Calculated properties

Q: What does DFT (r2SCAN) give for RbIn4I5 in I4/m (+1.5% biaxial strain in the (001) plane) (remark: without LO-TO splitting)?
A: The highest-frequency Γ mode without LO–TO splitting is 108 cm-1.

Q: What does DFT (LDA) give for chalcopyrite CuAlS₂ (+3% biaxial strain in the (110) plane) (remark: without LO-TO splitting)?
A: The highest-frequency Γ mode without LO–TO splitting is 427 cm-1.
Experimentally, unstrained CuAlS2 (I-42d) has a highest zone-centre phonon of 446 cm⁻¹ (single crystal, 300 K, Raman scattering).

Task: estimate the DFT (r2SCAN) result for Y₂LuAlO in No. 123 (at 5 GPa) (remark: without LO-TO splitting).
Answer: highest-frequency Γ mode without LO–TO splitting 465 cm-1

Q: What does SevenNet-0 (machine-learned potential) give for Ba₂HfTaO₆ in No. 225 (remark: without LO-TO splitting)?
A: The highest-frequency Γ mode without LO–TO splitting is 632 cm-1.